Computed values

Experiment gives MnF2 (P42/mnm) a density of 3.93 g/cm³ (tetragonal) and a = 4.87, c = 3.31 Å (tetragonal). rutile manganese(II) fluoride was studied in PBE, where its density equals 3.781 g/cm³, its mean distance to the nearest neighbour equals 2.125 Å, its lattice constant a equals 4.948 Å, its lattice constant c equals 3.334 Å and its mean distance from the Mn site to its 6 nearest neighbours equals 2.148 Å.

orthorhombic potassium strontium lanthanum oxide K2Sr3La2O7 (Immm) (uniaxial [100] strain of +2.4%) was studied in PBEsol, where its energy relative to the unstrained cell equals 3.641 meV/atom and its uniaxial stress, positive in tension equals 2.794 GPa.

orthorhombic Lu-V-Mn compound LuV10Mn2 (Cmcm) was studied in PBE, where its lattice constant a equals 8.981 Å, its lattice constant b equals 9.992 Å and its lattice constant c equals 8.354 Å.

Within MACE-MPA-0 (machine-learned potential), trigonal cadmium zinc sulfide CdZnS2 (P3m1) is found to have a volume of 23 Å³/atom.

orthorhombic Sn2GeSiO8 (Cmm2) was studied in revPBE (remark: doubtful: it includes the strain energy of another functional's geometry), where its energy of formation equals -1.6 eV/atom.

Within PBE, VNbSe4 (P-6m2) is found to have a net moment of 0.2 μB/atom.

A15 AuTi3 (ε_biax = +1.6% in the (001) plane) was studied in vdW-DF-C09 (remark: without LO-TO splitting), where its top optical phonon equals 314 cm-1.

Experimentally, unstrained Na2ZnSiO4 (Pc) has a volume of 12.51 Å³/atom (diffraction). monoclinic Na2ZnSiO4 (sodium zinc orthosilicate) (Pc) (ε_biax = +1.2% in the (001) plane) was studied in PBE, where its volume equals 13 Å³/atom.

Within PBE, YInN2 (C2/m) (C2/m order) (remark: doubtful: it includes the strain energy of another functional's geometry) is found to have an energy relative to the Cm order of 17.11 meV/atom.

As measured, CoPt (P4/mmm) has a volume of 13.34 Å³/atom (diffraction). Within PBE, L11 CoPt (R-3m) is found to have a volume of 14 Å³/atom.

tetragonal hafnium vanadium nitride Hf2VN3 (I4/mmm) (lattice parameters set to Hf2ZrN3 values) was studied in PBEsol, where its spin polarisation near the Fermi level equals 30.29 % and its largest spin moment on one atom equals 1.296 μB.

tetragonal TiCaO2S (P4/mmm) was studied in GW (G0W0 from PBEsol), where its theoretical smallest direct gap equals 2.518 eV.

Within PET-OMAD-S (machine-learned potential), SnSb2Te4 (I-4m2) (-2% uniaxial strain along [001]) is found to have an energy relative to the unstrained cell of 4.264 meV/atom and a uniaxial stress, positive in tension of -2.192 GPa.

trigonal MgB2H8 (P-3m1) was studied in PBE+D3(BJ) (remark: doubtful), where its volume equals 9 Å³/atom.

Within r²SCAN+D3(BJ), orthorhombic Mo2SSe3 (Imm2) (ε_biax = +1% in the (010) plane) is found to have a lattice constant a of 3.302 Å, a lattice constant b of 25.61 Å, a lattice constant c of 5.719 Å, a density of 6.330 g/cm³, a mean distance to the nearest neighbour of 2.490 Å and a shortest distance from S to its first shell of neighbours of 2.411 Å.

tetragonal cobalt zinc telluride CoZnTe2 (P-4m2) was studied in PBEsol, where its energy of formation equals 0.0 eV/atom.